## Li2ZnBr4 (P-42m, tetragonal)
PET-OMAD-S+D3(BJ) (machine-learned potential) results
formation energy: -1.44 eV per atom

## InNbO4 (C2/m, monoclinic), on the lattice of GaNbO4
PBEsol results
lowest optical phonon at the zone centre (negative if imaginary): -86.18 cm⁻¹
mean electronic relative permittivity: 4.500
long-wavelength refractive index (mean over directions): 2.121

## In2GaAlSb4 (Amm2, orthorhombic)
PET-OMat-S (machine-learned potential) results
shear modulus (Hill average): 21.72 GPa
Young's modulus (Hill average): 55.37 GPa
highest zone-centre vibration of the computed cell: 285.1 cm⁻¹
energy of mixing from In3AlSb4 and Ga3AlSb4 in the Amm2 structure: 5.226 meV/atom
Poisson's ratio (Hill average): 0.275
Vickers hardness (empirical estimate): 3.279 GPa

## BiSb3Se6 (Pm, monoclinic)
rVV10 results
volume: 28.7 Å³ per atom

## TaO (R-3m, rhombohedral)
PBEsol results
lowest optical phonon at the zone centre (negative if imaginary): 165.0 cm⁻¹

## CdGeP2 chalcopyrite, -1% uniaxial strain along [001]
HSE06 results
theoretical band gap: 1.67 eV
measured: unstrained CdGeP2 (I-42d): band gap 1.8 eV

## Mg2Zn3S3Te2 (R3m, rhombohedral)
PBEsol results
hole mass (harmonic mean over directions): 0.289 m_e

## BaRhNiGa2 (I-4m2, tetragonal)
PBEsol results
formation energy: -0.47 eV per atom

## Cu2Al2SeTe3 (C2, monoclinic)
MS2 results
remark: doubtful: it includes the strain energy of another functional's geometry
formation energy: -0.41 eV per atom

## BiFeO3 (R-3c, rhombohedral)
AM05+U results
volume: 11.8 Å³ per atom
measured: BiFeO3 (R3c): volume 12.46 Å³/atom (298 K, diffraction)

## Mg5ZnSe (P4/mmm, tetragonal)
r2SCAN+rVV10 results
formation energy: -0.16 eV per atom

## Ag4InGaO8 (I-4)
r²SCAN results
remark: doubtful: the cell and its end members may not have kept one structure
energy of mixing from Ag2InO4 and Ag2GaO4 in the I41/a structure: 14.99 meV/atom